First-principles data

AuBa₂Zn in P3m1, trigonal; WC; calculated Eg 0.00 eV
platinum(II) sulfide (PtS) in P4₂/mmc, tetragonal; PBE0; calculated Eg 2.29 eV; vs expt.: band gap 0.64 eV (tetragonal, B17, polycrystal, thermal gap, p-type)
Hg₂SeTe₂Zn in Imm2, orthorhombic, uniaxial strain ∥ [100]: -3.6%; SOGGA11; calculated Eg 0.24 eV
delafossite silver aluminate in R3̄m, rhombohedral, +3% [0001]/[112̄0] shear strain; HSE06; calculated Eg 2.79 eV; vs expt.: unstrained AgAlO2 (3-layer polytype, R-3m): band gap 3.2 eV (powder, diffuse reflectance)
PbZn3S3Te in P3m1, on the lattice of HgZn3S3Te; r²SCAN; calculated Eg 0.94 eV
MoPd4 in I4/m; SCAN; calculated Eg 0.00 eV
AlAsSeSi in P3m1, trigonal; HSE06+D3(BJ); calculated Eg 1.51 eV
Ag₂Ga₂HfIr₂Ti in P4̄m2, tetragonal, keeping the HfTiIr₂Cu₂Ga₂ lattice; LDA; calculated Eg 0.00 eV